r2SCAN meta-GGA gives Cu2HgPbSSe3 (Cm) a density of states N(E) averaged over approximately EF ± 0.2 eV of 0.254 states/eV per atom.

PET-OMAD-S (machine-learned potential) predicts that stannite Cu2ZnSiTe4 (+0.75% uniaxial deformation along [110]) has a cell volume per atom of 26.2 Å³ per atom.

HISS gives Pt9CdIn2 (P-3m1) a cell volume per atom of 15.9 Å³ per atom.

MACE-MPA-0 (machine-learned potential) gives InB3Sb4 (Cm) an isotropic shear modulus μ (Hill approximation) of 30.62 GPa, a Young's modulus E in the Hill approximation of 81.77 GPa, a Voigt-Reuss-Hill Poisson ratio ν_VRH of 0.335, an empirically predicted hardness HV of 4.623 GPa, a vL (polycrystal) of 4.535 km/s and a polycrystalline transverse sound velocity of 2.257 km/s.

r2SCAN meta-GGA gives TiMo2Si6 (C222) a cell volume per atom of 13.5 Å³ per atom.

PET-MAD-S 1.6 (machine-learned potential) gives YNbGe (P4/nmm) a softest optical mode frequency at q = 0 (negative if unstable) of 107.0 cm⁻¹.

DFT (PBEsol) predicts that TiMo2AlC2 MAX phase has a room-temperature resistivity of 44.3 uOhm cm.

DFT-LDA predicts that Rh2In2Sn (P-3m1) (biaxially strained by -3% in the (0001) plane) has a density of states N(E) averaged over approximately EF ± 0.2 eV of 0.417 states/eV per atom.

HSE06 hybrid DFT predicts that BaCuIn5 (P4/mmm) (remark: without LO-TO splitting) has a maximum zone-center phonon frequency (no LO-TO splitting) of 140 cm⁻¹.

DFT (PBEsol) predicts that InAl3P2As2 (Pmm2) (remark: without LO-TO splitting) has a maximum zone-center phonon frequency (no LO-TO splitting) of 423 cm⁻¹.

HSE06 hybrid DFT predicts that Cd2CuZnO4 (P-42m) has a polycrystalline transverse sound velocity of 2.027 km/s and a Debye temperature ΘD from the average sound velocity of 285.7 K.

HSE06 hybrid DFT predicts that hexagonal Ge2Bi2Te5 (P-3m1) has a calculated bandgap energy of 1.01 eV.

DFT-LDA predicts that MgTlAsCl6 (P312) has a bulk modulus B0 of 23 GPa.

GFN1-xTB (tight binding) predicts that Si5C3Ge2 (I-4m2) (+1.6% biaxial strain in the (001) plane) has a cell volume per atom of 15.4 Å³ per atom.

DFT (PBEsol) predicts that RuCo2Ni2 (R-3m) (biaxially strained by +0.8% in the (0001) plane) has a net magnetic moment μ of 0.84 μ_B/atom.

rev-vdW-DF2 predicts that Ga3BN2P2 (P-4m2) has an isotropic shear modulus μ (Hill approximation) of 85.04 GPa, a Young's modulus E in the Hill approximation of 210.9 GPa, an elastic stiffness c11 of 269.7 GPa, an elastic stiffness c12 of 42.10 GPa, an elastic stiffness c13 of 93.19 GPa and an elastic stiffness c33 of 220.5 GPa.

HSE06 hybrid DFT predicts that LaGaAl3 (I4mm) (remark: without LO-TO splitting) has a maximum zone-center phonon frequency (no LO-TO splitting) of 346 cm⁻¹.

HSE06 hybrid DFT gives Ca4SeTe3 (Cmmm) a theoretical density of 4.183 g cm⁻³, a mean NN distance of 3.102 Å, an a-axis length of 8.880 Å, a b lattice parameter of 12.55 Å, a cell length c of 4.434 Å and an average of the 6 shortest interatomic distances from the Ca site of 3.138 Å.

DFT-LDA gives HfTi4Mn (C2/m) (biaxially strained by -3.6% in the (001) plane) a density of states N(E) averaged over approximately EF ± 0.2 eV of 0.946 states/eV per atom.

r2SCAN meta-GGA predicts that Ti4MoWAl6 (C2/m) (+0.8% uniaxial strain along [010]) has a maximum distance from W to its first-shell neighbors of 2.935 Å and an avg. transverse strain εT of -0.263 %.

SevenNet-0 (machine-learned potential) gives CuAlSeS (Cm) an isotropic shear modulus μ (Hill approximation) of 21.16 GPa, a Young's modulus E in the Hill approximation of 57.41 GPa, a maximum zone-centre vibrational frequency of the computational cell of 465.2 cm⁻¹, a ΔE_mix vs. P3m1 CuAlSe2 and P3m1 CuAlS2 of 11.18 meV/atom, a Voigt-Reuss-Hill Poisson ratio ν_VRH of 0.357 and a vL (polycrystal) of 4.834 km/s.

DFT (PBEsol) gives La4CSeS2 (P2/m) a density of states N(E) averaged over approximately EF ± 0.2 eV of 0.357 states/eV per atom, an isotropic shear modulus μ (Hill approximation) of 46.64 GPa, a Young's modulus E in the Hill approximation of 118.7 GPa, a Voigt-Reuss-Hill Poisson ratio ν_VRH of 0.272, a vL (polycrystal) of 4.961 km/s and a polycrystalline transverse sound velocity of 2.775 km/s.

DFT-LDA predicts that Ca3MgCu2 (P4/mmm) (+1% biaxial strain in the (100) plane, other dimensions held) has a calculated bandgap energy of 0.00 eV.

DFT-LDA predicts that W (Im-3m) has a cell volume per atom of 15.4 Å³ per atom. When it is measured, the volume is 15.85 Å³/atom (298 K, diffraction).

DFT (PBEsol) gives Pt2Au (I4/mmm) a cell volume per atom of 15.7 Å³ per atom.

MACE-MPA-0 (machine-learned potential) gives ZrAgAl (P-6m2) (+0.75% uniaxial deformation along [0001]) (remark: without LO-TO splitting) a maximum zone-center phonon frequency (no LO-TO splitting) of 290 cm⁻¹.

r2SCAN meta-GGA gives Ga2SeTe2 (Cc) (biaxially strained by -0.5% in the (010) plane) an εs of 11.4.

DFT (PBEsol) predicts that TaCu3 (Pm-3m) has a bulk modulus B0 of 178 GPa.

MS2 gives AlB2-type NbB2 (P6/mmm) a cell volume per atom of 9.1 Å³ per atom.

DFT (PBEsol) gives CoMoN2 (P6_3/mmc) a density of states N(E) averaged over approximately EF ± 0.2 eV of 0.712 states/eV per atom, a spin polarization near the Fermi level of -72.25 %, an isotropic shear modulus μ (Hill approximation) of 114.8 GPa, a Young's modulus E in the Hill approximation of 304.2 GPa, an elastic stiffness c11 of 526.6 GPa and an elastic stiffness c12 of 214.1 GPa.

r2SCAN meta-GGA gives Rb2K3NaF6 (C2) (remark: doubtful) a hole effective mass mh* harmonically averaged over directions of 5.129 m_e.

PET-OMAD-S (machine-learned potential) gives BaCa5Si2O2 (Imm2) a polycrystalline transverse sound velocity of 3.221 km/s and a Debye temperature ΘD from the average sound velocity of 380.2 K.